We ran r2SCAN on Ag2InGa (R-3m) and found that its plasma frequency is 8.83 eV, its rms Fermi velocity is 12.9 ×10⁵ m/s, its resistivity times mean free path is 8.38 ×10⁻¹⁶ Ω m², its lowest plasma frequency is 7.58 eV, its highest plasma frequency is 9.39 eV and its resistivity times mean free path along best axis is 7.39 ×10⁻¹⁶ Ω m².
When Gd$_5$Fe$_2$B$_6$ (R$\bar{3}$m) is calculated with r2SCAN, the plasma frequency is 1.81 eV, the rms Fermi velocity is 1.96 ×10⁵ m/s, the resistivity times mean free path is 32.4 ×10⁻¹⁶ Ω m², the lowest plasma frequency is 1.77 eV, the highest plasma frequency is 1.82 eV and the resistivity times mean free path along best axis is 32.2 ×10⁻¹⁶ Ω m².
We ran r2SCAN on SrRuIn$_4$ (Cmcm) and found that its plasma frequency is 3.97 eV, its rms Fermi velocity is 4.65 ×10⁵ m/s, its resistivity times mean free path is 15.6 ×10⁻¹⁶ Ω m², its lowest plasma frequency is 3.41 eV, its highest plasma frequency is 4.68 eV and its resistivity times mean free path along best axis is 11.3 ×10⁻¹⁶ Ω m².
When RaVSeS$_2$ (Amm2) is calculated with r2SCAN+rVV10, the plasma frequency is 1.48 eV, the rms Fermi velocity is 2.11 ×10⁵ m/s, the resistivity times mean free path is 52.1 ×10⁻¹⁶ Ω m², the lowest plasma frequency is 0.64 eV, the highest plasma frequency is 2.18 eV and the resistivity times mean free path along best axis is 24.6 ×10⁻¹⁶ Ω m².
We ran r2SCAN on TaMnB$_3$ (Cmcm) and found that its plasma frequency is 3.91 eV, its rms Fermi velocity is 4.42 ×10⁵ m/s, its resistivity times mean free path is 15.4 ×10⁻¹⁶ Ω m², its lowest plasma frequency is 2.91 eV, its highest plasma frequency is 4.81 eV and its resistivity times mean free path along best axis is 10.1 ×10⁻¹⁶ Ω m².
When SrRh$_2$GeAs (I4mm) is calculated with r2SCAN, the plasma frequency is 3.44 eV, the rms Fermi velocity is 4.15 ×10⁵ m/s, the resistivity times mean free path is 18.3 ×10⁻¹⁶ Ω m², the lowest plasma frequency is 3.25 eV, the highest plasma frequency is 3.80 eV and the resistivity times mean free path along best axis is 17.5 ×10⁻¹⁶ Ω m².
We ran r2SCAN on Mg$_3$TaPt$_{12}$ (P4/mmm) and found that its plasma frequency is 3.99 eV, its rms Fermi velocity is 3.55 ×10⁵ m/s, its resistivity times mean free path is 12.0 ×10⁻¹⁶ Ω m², its lowest plasma frequency is 3.10 eV, its highest plasma frequency is 4.37 eV and its resistivity times mean free path along best axis is 9.97 ×10⁻¹⁶ Ω m².
When Ti$_3$Co (Cmcm) is calculated with r2SCAN, the plasma frequency is 1.61 eV, the rms Fermi velocity is 1.43 ×10⁵ m/s, the resistivity times mean free path is 30.0 ×10⁻¹⁶ Ω m², the lowest plasma frequency is 1.04 eV, the highest plasma frequency is 1.88 eV and the resistivity times mean free path along best axis is 22.7 ×10⁻¹⁶ Ω m².
When CaLaNiFeO$_6$ (Pc) is calculated with r2SCAN+U, the plasma frequency is 0.46 eV, the rms Fermi velocity is 1.81 ×10⁵ m/s, the resistivity times mean free path is 462 ×10⁻¹⁶ Ω m², the lowest plasma frequency is 0.42 eV, the highest plasma frequency is 0.50 eV and the resistivity times mean free path along best axis is 406 ×10⁻¹⁶ Ω m².
We ran r2SCAN on Sr$_2$Ca$_3$Ge$_4$ (P2$_1$/c) and found that its plasma frequency is 1.43 eV, its rms Fermi velocity is 1.61 ×10⁵ m/s, its resistivity times mean free path is 44.5 ×10⁻¹⁶ Ω m², its lowest plasma frequency is 1.09 eV, its highest plasma frequency is 1.63 eV and its resistivity times mean free path along best axis is 36.6 ×10⁻¹⁶ Ω m².
We ran r2SCAN on Zr$_2$NbSi$_2$ (P4/mbm) and found that its plasma frequency is 3.62 eV, its rms Fermi velocity is 5.02 ×10⁵ m/s, its resistivity times mean free path is 19.3 ×10⁻¹⁶ Ω m², its lowest plasma frequency is 3.33 eV, its highest plasma frequency is 3.75 eV and its resistivity times mean free path along best axis is 18.2 ×10⁻¹⁶ Ω m².
We ran r2SCAN on Rh$_2$Cm$_5$O$_{12}$ (C2/m) and found that its plasma frequency is 0.92 eV, its rms Fermi velocity is 1.10 ×10⁵ m/s, its resistivity times mean free path is 69.3 ×10⁻¹⁶ Ω m², its lowest plasma frequency is 0.66 eV, its highest plasma frequency is 1.21 eV and its resistivity times mean free path along best axis is 42.3 ×10⁻¹⁶ Ω m².
We ran r2SCAN on Ir$_2$CuGa$_2$ (P4/mbm) and found that its plasma frequency is 4.34 eV, its rms Fermi velocity is 6.00 ×10⁵ m/s, its resistivity times mean free path is 16.7 ×10⁻¹⁶ Ω m², its lowest plasma frequency is 4.21 eV, its highest plasma frequency is 4.40 eV and its resistivity times mean free path along best axis is 16.5 ×10⁻¹⁶ Ω m².
We ran r2SCAN on ZrCu$_3$Zn (P2$_1$/m) and found that its plasma frequency is 3.80 eV, its rms Fermi velocity is 4.21 ×10⁵ m/s, its resistivity times mean free path is 15.5 ×10⁻¹⁶ Ω m², its lowest plasma frequency is 2.84 eV, its highest plasma frequency is 4.55 eV and its resistivity times mean free path along best axis is 11.3 ×10⁻¹⁶ Ω m².
We ran r2SCAN on AlZr4S8 (F-43m) and found that its plasma frequency is 1.77 eV, its rms Fermi velocity is 3.00 ×10⁵ m/s and its resistivity times mean free path is 51.7 ×10⁻¹⁶ Ω m².
We ran r2SCAN on Li3Pd4Sb (I4/mmm) and found that its plasma frequency is 5.19 eV, its rms Fermi velocity is 7.41 ×10⁵ m/s, its resistivity times mean free path is 14.5 ×10⁻¹⁶ Ω m², its lowest plasma frequency is 4.93 eV, its highest plasma frequency is 5.32 eV and its resistivity times mean free path along best axis is 13.1 ×10⁻¹⁶ Ω m².
When Fr2NaI (P4/mmm) is calculated with r2SCAN+rVV10, the plasma frequency is 1.94 eV, the rms Fermi velocity is 5.03 ×10⁵ m/s, the resistivity times mean free path is 69.0 ×10⁻¹⁶ Ω m², the lowest plasma frequency is 1.61 eV, the highest plasma frequency is 2.09 eV and the resistivity times mean free path along best axis is 57.8 ×10⁻¹⁶ Ω m².
When Pd$_5$Pt$_4$Zn (Pmmm) is calculated with r2SCAN, the plasma frequency is 4.87 eV, the rms Fermi velocity is 3.13 ×10⁵ m/s, the resistivity times mean free path is 8.07 ×10⁻¹⁶ Ω m², the lowest plasma frequency is 3.40 eV, the highest plasma frequency is 6.07 eV and the resistivity times mean free path along best axis is 5.29 ×10⁻¹⁶ Ω m².
When Sc$_2$CS (R$\bar{3}$m) is calculated with r2SCAN, the plasma frequency is 0.69 eV, the rms Fermi velocity is 3.19 ×10⁵ m/s, the resistivity times mean free path is 337 ×10⁻¹⁶ Ω m², the lowest plasma frequency is 0.65 eV, the highest plasma frequency is 0.72 eV and the resistivity times mean free path along best axis is 321 ×10⁻¹⁶ Ω m².
We ran r2SCAN on CoIrGaAl (P4mm) and found that its plasma frequency is 4.74 eV, its rms Fermi velocity is 6.83 ×10⁵ m/s, its resistivity times mean free path is 16.2 ×10⁻¹⁶ Ω m², its lowest plasma frequency is 4.05 eV, its highest plasma frequency is 5.05 eV and its resistivity times mean free path along best axis is 14.5 ×10⁻¹⁶ Ω m².
We ran r2SCAN on ε-NbN (P6$_3$/mmc) and found that its plasma frequency is 2.47 eV, its rms Fermi velocity is 4.41 ×10⁵ m/s, its resistivity times mean free path is 36.0 ×10⁻¹⁶ Ω m², its lowest plasma frequency is 2.46 eV, its highest plasma frequency is 2.49 eV and its resistivity times mean free path along best axis is 35.6 ×10⁻¹⁶ Ω m². When NbN (Fm-3m) is measured, the plasma energy is 8.89 eV (film, Drude-Lorentz fit to a published dielectric function).
When ScAgSn (P$\bar{6}$2m) is calculated with r2SCAN, the plasma frequency is 1.57 eV, the rms Fermi velocity is 3.33 ×10⁵ m/s, the resistivity times mean free path is 68.0 ×10⁻¹⁶ Ω m², the lowest plasma frequency is 1.31 eV, the highest plasma frequency is 1.99 eV and the resistivity times mean free path along best axis is 44.9 ×10⁻¹⁶ Ω m².
We ran r2SCAN+rVV10 on BaYS$_2$ (R3m) and found that its plasma frequency is 3.66 eV, its rms Fermi velocity is 5.00 ×10⁵ m/s, its resistivity times mean free path is 19.8 ×10⁻¹⁶ Ω m², its lowest plasma frequency is 2.66 eV, its highest plasma frequency is 4.07 eV and its resistivity times mean free path along best axis is 16.7 ×10⁻¹⁶ Ω m².
When NbCo (Cmcm) is calculated with r2SCAN, the plasma frequency is 2.25 eV, the rms Fermi velocity is 2.71 ×10⁵ m/s, the resistivity times mean free path is 31.1 ×10⁻¹⁶ Ω m², the lowest plasma frequency is 1.96 eV, the highest plasma frequency is 2.40 eV and the resistivity times mean free path along best axis is 27.0 ×10⁻¹⁶ Ω m².
We ran r2SCAN on Sc$_4$GaC$_2$As (P$\bar{6}$m2) and found that its plasma frequency is 4.65 eV, its rms Fermi velocity is 8.22 ×10⁵ m/s, its resistivity times mean free path is 20.4 ×10⁻¹⁶ Ω m², its lowest plasma frequency is 0.18 eV, its highest plasma frequency is 5.69 eV and its resistivity times mean free path along best axis is 13.6 ×10⁻¹⁶ Ω m².
We ran r2SCAN on La$_2$Rh$_3$PdGa$_4$ (P$\bar{4}$m2) and found that its plasma frequency is 3.88 eV, its rms Fermi velocity is 4.53 ×10⁵ m/s, its resistivity times mean free path is 15.6 ×10⁻¹⁶ Ω m², its lowest plasma frequency is 2.88 eV, its highest plasma frequency is 4.29 eV and its resistivity times mean free path along best axis is 12.6 ×10⁻¹⁶ Ω m².
When RhPd (P3m1) is calculated with r2SCAN, the plasma frequency is 5.92 eV, the rms Fermi velocity is 3.64 ×10⁵ m/s, the resistivity times mean free path is 6.08 ×10⁻¹⁶ Ω m², the lowest plasma frequency is 4.74 eV, the highest plasma frequency is 6.43 eV and the resistivity times mean free path along best axis is 5.20 ×10⁻¹⁶ Ω m².
We ran r2SCAN on YFe$_3$CoB (P6/mmm) and found that its plasma frequency is 1.92 eV, its rms Fermi velocity is 2.15 ×10⁵ m/s, its resistivity times mean free path is 30.4 ×10⁻¹⁶ Ω m², its lowest plasma frequency is 1.88 eV, its highest plasma frequency is 1.98 eV and its resistivity times mean free path along best axis is 28.9 ×10⁻¹⁶ Ω m².
We ran r2SCAN on ZrVIr (Amm2) and found that its plasma frequency is 1.93 eV, its rms Fermi velocity is 2.07 ×10⁵ m/s, its resistivity times mean free path is 30.4 ×10⁻¹⁶ Ω m², its lowest plasma frequency is 1.82 eV, its highest plasma frequency is 2.10 eV and its resistivity times mean free path along best axis is 29.2 ×10⁻¹⁶ Ω m².
When Zr2TiAuO (P4/mmm) is calculated with r2SCAN, the plasma frequency is 3.11 eV, the rms Fermi velocity is 3.61 ×10⁵ m/s, the resistivity times mean free path is 20.2 ×10⁻¹⁶ Ω m², the lowest plasma frequency is 2.28 eV, the highest plasma frequency is 3.45 eV and the resistivity times mean free path along best axis is 17.0 ×10⁻¹⁶ Ω m².
We ran r2SCAN on Mg$_3$Zn$_6$Ga$_5$ (Pmmn) and found that its plasma frequency is 4.89 eV, its rms Fermi velocity is 8.65 ×10⁵ m/s, its resistivity times mean free path is 19.1 ×10⁻¹⁶ Ω m², its lowest plasma frequency is 4.22 eV, its highest plasma frequency is 5.98 eV and its resistivity times mean free path along best axis is 13.6 ×10⁻¹⁶ Ω m².
When Y$_4$PdSn$_8$ (Pmm2) is calculated with r2SCAN, the plasma frequency is 3.79 eV, the rms Fermi velocity is 6.61 ×10⁵ m/s, the resistivity times mean free path is 24.1 ×10⁻¹⁶ Ω m², the lowest plasma frequency is 2.16 eV, the highest plasma frequency is 4.66 eV and the resistivity times mean free path along best axis is 16.5 ×10⁻¹⁶ Ω m².